DFT results

formula & space group & case & theory & remark & result & observed \\
\hline
LiFeP(100) slab & P4/nmm, no. 129 & slab thickness = 7.3 Å & PBE & doubtful: it includes the strain energy of another functional's geometry & γ_surf 1.65 J m-2 & - \\
Ga2Al2SiO8(001) slab & C2/m, no. 12 & slab thickness = 14.9 Å & LDA & - & E_vac − E_CBM 5.31 eV & - \\
LaAsI6 & R3, no. 146 & - & LDA & - & electron effective mass 1.47 m_0 & - \\
Rb4ClF3 & Pm-3m & - & SevenNet-0 (machine-learned potential) & - & volume 28.0 A^3/atom & - \\
AuCuAl2(001) slab & P21/m, no. 11 & slab thickness = 6.3 Å & PBEsol & - & γ_surf 1.60 J m-2 & - \\
ordered AlP0.2As0.6Sb0.2(010) slab & Imm2, no. 44 & slab thickness = 4.1 Å & PBE & - & γ_surf 0.55 J m-2 & - \\
ordered Cd0.5Hg0.5Se & P3m1, no. 156 & - & PBE & - & cell length a 4.413 angstrom; lattice parameter c 7.202 angstrom; ρ 6.439 g cm⁻³; average nearest-neighbour interatomic distance 2.698 angstrom; smallest interatomic separation 2.691 angstrom & - \\
BiSbI6 & - & two-dimensional (2D) nanosheet & LDA & - & ionisation energy 6.16 eV & - \\
EuAg2Au3 & P6/mmm, no. 191 & - & r²SCAN & - & maximum local spin moment 6.571 Bohr magnetons & - \\
PbSn3O4 & - & Sb substituting for Pb in a sheet, 1 in 4 & HSE06 & - & ionisation energy 2.41 eV & - \\
beta-Y2Si2O7 & C2/m & (110) surface, 16.1 Å film & PBE & doubtful: it includes the strain energy of another functional's geometry & γ_surf 0.89 J m-2 & - \\
NaCrSe2 & R-3m, no. 166 & Mg at the Na position (Mg(Na)), sublattice concentration 1/7 & SevenNet-0 (machine-learned potential) & - & energy of substitution 0.20 eV & - \\
4H-SnS2 & P63mc, no. 186 & two-dimensional (2D) nanosheet, thickness of 2 layers & r²SCAN & - & ionisation energy 7.04 eV & SnS2 (P-3m1): ionisation energy 6.54 eV \\
zinc-blende GaN(110) slab & - & slab thickness = 6.3 Å & PBE0@PBE & - & theoretical min. direct gap 3.688 eV & bulk GaN (zincblende, F-43m): band gap 3.3 eV (0 K, direct) \\
ordered Hf0.5Zr0.5O2(010) slab & Pc, no. 7 & slab thickness = 5.0 Å & PBE+rVV10L & doubtful: it includes the strain energy of another functional's geometry & γ_surf 1.81 J m-2 & - \\
InGaNAs & R3m, no. 160 & - & PW91 & doubtful: it includes the strain energy of another functional's geometry & formation energy per atom -0.02 eV atom⁻¹ & - \\
HgS & - & (110)-cut slab, ca. 12 Å thick & LDA & - & theoretical min. direct gap 0.388 eV & - \\
Ni3Ga2Sb2 & C2/m, no. 12 & - & PBE & - & cell length a 12.28 angstrom; lattice constant b 3.825 angstrom; lattice parameter c 5.697 angstrom; ρ 7.676 g cm⁻³; average nearest-neighbour interatomic distance 2.442 angstrom; β angle of the conventional unit cell 115.3 ° & - \\
Ta2NbAl9 & C2/m, no. 12 & - & LDA & - & smallest interatomic separation 2.684 angstrom & - \\
ordered Sb2Se0.5Te2.5 & P2/m, no. 10 & two-dimensional (2D) nanosheet, thickness of 2 layers & RPBE+D3 & doubtful & directionally averaged hole effective mass (harmonic mean) 0.377 m_0 & - \\
LaMnAs & - & (100)-cut slab, around 8 Å in thickness, indices relative to the ordered structure's axes, outermost La exchanged for Y & PBE & - & magnetic moment per atom 0.55 μB/atom & - \\
ScSbGe2Se5 & P3m1, no. 156 & - & rVV10 & doubtful & electron effective mass 0.55 m_0 & - \\
CoNi3Al4 & Im-3m & Si substituting for Al, 1 in 16 & PBEsol & - & electronic density of states near the Fermi level (within about 0.4 eV) 0.539 states/eV per atom; near-EF spin polarization -8.86 %; maximum local spin moment 0.415 Bohr magnetons & - \\
zinc-blende AlN(110) slab & - & slab thickness = 9.3 Å & HSE06@PBE & - & theoretical min. direct gap 4.164 eV & AlN (F-43m): smallest direct gap 5.93 eV (film, spectroscopic ellipsometry) \\